DFT results

With BEEF-vdW, we obtain for Ir$_2$NiPt (I$\bar{4}$m2) a theoretical band gap of 0.00 eV.

With HSE06 hybrid DFT, we obtain for Ca$_3$NbO$_4$ (P2/c) a density of states within about 0.4 eV of the Fermi level of 0.099 states/eV per atom.

With DFT (PBEsol), we obtain for Sc3Al2N5 (Immm) (remark: doubtful) a static dielectric constant of 54.2.

With MS1, we obtain for chalcopyrite BeGeN$_2$ a theoretical smallest direct gap of 3.812 eV. When BeGeN2 (Pmc21) is measured, the band gap is 4.9 eV (powder, diffuse reflectance).

With r2SCAN meta-GGA, we obtain for AuNiTi$_2$ (P4mm) a density of states within about 0.2 eV of the Fermi level of 0.698 states/eV per atom and a mean Fermi velocity of 3.058 10⁵ m/s.

Calculations on AlAs$_3$Ga$_2$ (P3m1) (+2.4% biaxial strain parallel to (0001)) with PET-OMat-S (machine-learned potential) (remark: without LO-TO splitting) yield a highest zone-center phonon of 350 cm-1.

With rVV10, we obtain for S$_5$SeW$_2$Zr (Cm) a volume of 20.7 Å³/atom.

With DFT (PBEsol), we obtain for Ba$_2$O$_7$Ta$_2$ (Imma) (under +2.4% shear between [001] and [010]) an energy relative to the unstrained cell of 2.571 meV/atom and a shear stress of 2.347 GPa.

Calculations on tetragonal scheelite BiO$_4$V with DFT-LDA yield a theoretical band gap of 1.95 eV.

Calculations on Ag2Te2Se (C2/m) (+2.4% shear strain between [100] and [010]) with r2SCAN meta-GGA yield a density of states within about 0.2 eV of the Fermi level of 0.535 states/eV per atom, an energy relative to the unstrained cell of 0.181 meV/atom and a shear stress of 0.105 GPa.

With HSE06 hybrid DFT, we obtain for MoRhV$_2$ (Fm$\bar{3}$m) a volume of 13.6 Å³/atom.

With PET-OMAD-S (machine-learned potential), we obtain for OSe$_2$W (P4/mmm) a highest zone-centre vibration of the computed cell of 810.4 cm⁻¹.

Calculations on Ag$_2$HgS$_4$Si (I$\bar{4}$2m) with DFT-LDA (remark: doubtful: it includes the strain energy of another functional's geometry) yield a formation energy of -0.39 eV/atom.

Calculations on AuNiPdSn$_2$ (P3m1) (-0.5% biaxial strain parallel to (10$\bar{1}$0)) with DFT (PBEsol) yield a lowest optical phonon at the zone centre (negative if imaginary) of 59.82 cm⁻¹.

Calculations on B3 BeS with r2SCAN meta-GGA yield a mean lattice thermal conductivity at 300 K of 150.9 W/(m K) and a mean lattice thermal conductivity at 300 K with a single isotope of each element of 163.6 W/(m K).

Calculations on AuIn$_2$Ti (P4/mmm) with r2SCAN+SOC yield a formation energy of -0.29 eV/atom.

With DFT (PBEsol), we obtain for AsIn (P4$_2$/mnm) a density of 5.279 g/cm³, a mean distance to the nearest neighbour of 2.622 Å, a lattice constant a of 7.436 Å, a lattice constant c of 4.317 Å and a mean distance from the As site to its 4 nearest neighbours of 2.644 Å. Experimentally, AsIn (cubic, F-43m) has a density of 5.67 g/cm³ (298 K).

With DFT (PBEsol), we obtain for MgZnPbSnS4 (P2/m) a lowest optical phonon at the zone centre (negative if imaginary) of 43.83 cm⁻¹.

With SevenNet-0 (machine-learned potential), we obtain for BaSi$_2$ (P6/mmm) (-1% biaxial strain parallel to (11$\bar{2}$0)) (remark: without LO-TO splitting) a highest zone-center phonon of 262 cm-1. Experimentally, BaSi2 (orthorhombic, Pnma) has a highest zone-centre phonon of 486 cm⁻¹ (film, Raman microscopy).

Calculations on STe$_5$Zr$_3$ (P3m1) with rVV10 (remark: without LO-TO splitting) yield a highest zone-center phonon of 261 cm-1.

Calculations on CdHgZn4Se6 (P3m1) with Stillinger-Weber (force field) yield a volume of 24.4 Å³/atom.

With HSE06 hybrid DFT, we obtain for BrO$_4$P$_3$ (P4/mmm) an electron effective mass of 0.20 m_e.

With r2SCAN meta-GGA, we obtain for AlMnPtRh (F$\bar{4}$3m) a density of states within about 0.2 eV of the Fermi level of 0.270 states/eV per atom, a mean Fermi velocity of 6.928 10⁵ m/s, a spin polarisation near the Fermi level of 42.51 % and a largest spin moment on one atom of 4.027 μB.

Calculations on CaF$_6$HgZn (Imm2) with HSE06+BSE yield a binding energy of the lowest direct exciton of 1.444 eV and a refractive index at 589 nm with excitons of 1.671.

With DFT (PBEsol), we obtain for CdHgS$_7$Zn$_5$ (R3m) a volume of 20.8 Å³/atom.

Calculations on BGa$_3$P$_4$ (Pmm2) with GW (G₀W₀@PBE) yield a theoretical smallest direct gap of 1.567 eV.

Calculations on ordered Sr$_{0.5}$Ca$_{0.5}$AuP (Imm2) with CAM-B3LYP yield a theoretical band gap of 1.96 eV.

Calculations on AsO$_3$Sc (R3m) with r2SCAN+D3(BJ)-ATM (remark: without LO-TO splitting) yield a highest zone-center phonon of 755 cm-1.

Calculations on AlHfSe (P4/nmm) with r2SCAN meta-GGA yield a formation energy of -0.85 eV/atom.

Calculations on C$_3$Ge$_2$PbSi$_4$ (Cm) with DFT-LDA (remark: doubtful: it includes the strain energy of another functional's geometry) yield a formation energy of 0.36 eV/atom.

With PET-OMAD-S (machine-learned potential), we obtain for Nb6Pt3CuNi2 (C2/m) (at 20 GPa) a volume of 13.8 Å³/atom.

Calculations on ordered Al$_{0.5}$In$_{0.5}$N (P$\bar{4}$m2) (+1% strain applied along the [100] axis) with r2SCAN meta-GGA yield a lattice constant c of 4.688 Å, a density of 5.490 g/cm³, a mean distance to the nearest neighbour of 1.978 Å, a shortest distance from N to its first shell of neighbours of 1.920 Å, a longest distance from N to its first shell of neighbours of 2.146 Å and a mean transverse strain of -0.280 %.